Formula  Space group  Case  Method  Remark  Result  experimental value
TiPd2Sn  -  (100) film, about 8 Å thick ({110} on the underlying tetragonal axes)  HSE06  -  DOS near EF (about ±0.2 eV) 0.720 states/eV per atom  -
N6STe2Zr6  No. 162  -  PBEsol  -  formation energy from the elements -1.59 eV/atom  -
LaOSe2Te  No. 129  -  PBEsol  -  volume 23.1 Å³ per atom  -
WH (tungsten monohydride)  No. 164  tungsten-site tantalum, 1 of 18 replaced  MS0  doubtful: it includes the strain energy of another functional's geometry  substitutional energy -0.30 eV  -
IrBi2  C2/m  (110) surface, 7.8 Å film  vdW-DF  -  theoretical electronic band gap 0.00 eV  bulk IrBi2 (phase not stated): band gap 0 eV (a metal, no gap)
strontium chromium oxide (Sr3Cr2O8)  No. 5  (100) face, 8.6-Å-thick slab  r2SCAN  -  magnetization M 0.15 Bohr magnetons per atom  -
barium strontium titanium oxide (Ba2SrTi2O7)  No. 65  -  PBEsol  -  mixing enthalpy with respect to I4/mmm Sr3Ti2O7 and I4/mmm Ba3Ti2O7 7.619 meV atom⁻¹  -
Au6CuInSn8  P-3m1  -  r2SCAN  doubtful  DOS near EF (about ±0.4 eV) 0.329 states/eV per atom  -
SrNi2Si2N  I4/mmm  La substituting for Sr, 1 in 5  optB86b-vdW  doubtful: it includes the strain energy of another functional's geometry  substitutional energy -0.80 eV  -
PdNiSn2 intermetallic  No. 164  (11-20) face, 8.0-Å-thick slab  WC  -  DOS near EF (about ±0.2 eV) 0.646 states/eV per atom  -
Ta7Mo intermetallic  No. 166  (11-20) face, 4.6-Å-thick slab  HSE06  doubtful: it includes the strain energy of another functional's geometry  surface energy σ 2.72 J/m2  -
GeNi3Si2Ti3  -  (10-10) film, thickness ≈ 10 Å, indices referred to the ordered cell  HISS  -  work function φ 3.58 eV  -
NbNi2Zn3 intermetallic  No. 123  -  PBEsol  -  DOS near EF (about ±0.2 eV) 0.508 states/eV per atom  -
N2OTaY  No. 26  neutral vacant oxygen site, 40-atom simulation cell, with respect to the elemental phases  TM  doubtful: it includes the strain energy of another functional's geometry  defect formation energy 5.23 eV  -
C2Ge2Si3Sn  No. 156  neutral vacant silicon site (site 6 of 6), 48-atom simulation cell, with respect to the elemental phases  PBEsol  -  defect formation energy 1.44 eV  -
calcium bismuth oxide (CaBi2O4)  No. 12  -  r2SCAN+D3(BJ)-ATM  -  formation energy from the elements -1.88 eV/atom  -
copper silver lead telluride (CuAgPbTe3)  No. 1  -  MS1  -  DOS near EF (about ±0.4 eV) 0.473 states/eV per atom  -
Zr6PtSb2  P31m  In substituting for Sb, 1 in 12  LDA  -  DOS near EF (about ±0.4 eV) 0.824 states/eV per atom  -
IrNi3 intermetallic  No. 123  (110) face, 7.3-Å-thick slab  HISS  doubtful: the cells may be in different spin or electronic states, so their differences needn't come from the stated change  DOS near EF (about ±0.2 eV) 0.194 states/eV per atom; spin polarisation near the Fermi level -6.00 %; maximum local spin moment 1.196 μ_B  -
stannite-type Cu2GeMnSe4  -  neutral antisite selenium on the germanium sublattice, 32-site supercell  HSE06  -  total magnetization of the cell 20 μ_B; maximum local spin moment 4.496 μ_B  -
Rh3Cu5 intermetallic  No. 166  neutral vacant copper site (site 1 of 3), 32-site supercell  HSEsol  -  DOS near EF (about ±0.4 eV) 0.644 states/eV per atom  -
SrLa2 intermetallic  No. 164  (10-10) face, 9.8-Å-thick slab  HSE12s  -  work function φ 2.80 eV  -
LiIO3 (lithium iodate)  No. 143  -  HSEsol  -  theoretical largest energy gap near the Fermi level 5.142 eV; theoretical gap between the highest occupied and lowest unoccupied levels 5.142 eV  LiIO3 (P63): band gap 4.37 eV (room-temperature experimental gap)
Au4Al3 intermetallic  No. 139  (110) face, 9.8-Å-thick slab  SevenNet-0 (machine-learned potential)  -  surface energy σ 0.35 J/m2  -
potassium chloride (KCl2)  No. 12  (010) face, 6.5-Å-thick slab  HSE12  -  theoretical minimum direct band gap 4.450 eV  -
Li2AcBS4  I-42m  (100) surface, 6.3 Å film  HSE06  -  VBM depth below vacuum 6.60 eV  -
F6Li2Te  No. 162  -  PET-MAD-S 1.6 (machine-learned potential)  -  K0 59 GPa  -
K3CrH6  Fm-3m  neutral Cr interstitial, 40-atom cell  HSE06  -  theoretical gap between the highest occupied and lowest unoccupied levels 0.890 eV; total magnetization of the cell 18 μ_B; maximum local spin moment 3.184 μ_B  -
ScTiNi intermetallic  No. 189  titanium-site vanadium, 1 of 9 replaced  r2SCAN  -  DOS near EF (about ±0.4 eV) 0.743 states/eV per atom; spin polarisation near the Fermi level 1.04 %; total magnetization of the cell 1.026 μ_B; maximum local spin moment 1.532 μ_B  -
CaNi3Al2 intermetallic  No. 191  calcium-site barium, 1 of 6 replaced  r2SCAN+rVV10  -  DOS near EF (about ±0.4 eV) 0.424 states/eV per atom  -
PSe2Y3  -  (10-10) film, film thickness ~14 Å, {211}-oriented with respect to the parent cubic axes, La in place of the outermost Y  r2SCAN  -  DOS near EF (about ±0.2 eV) 0.385 states/eV per atom  -
iron palladium antimonide (FePdSb4)  No. 14  (010) face, 12.7-Å-thick slab  LDA  -  work function φ 4.39 eV  -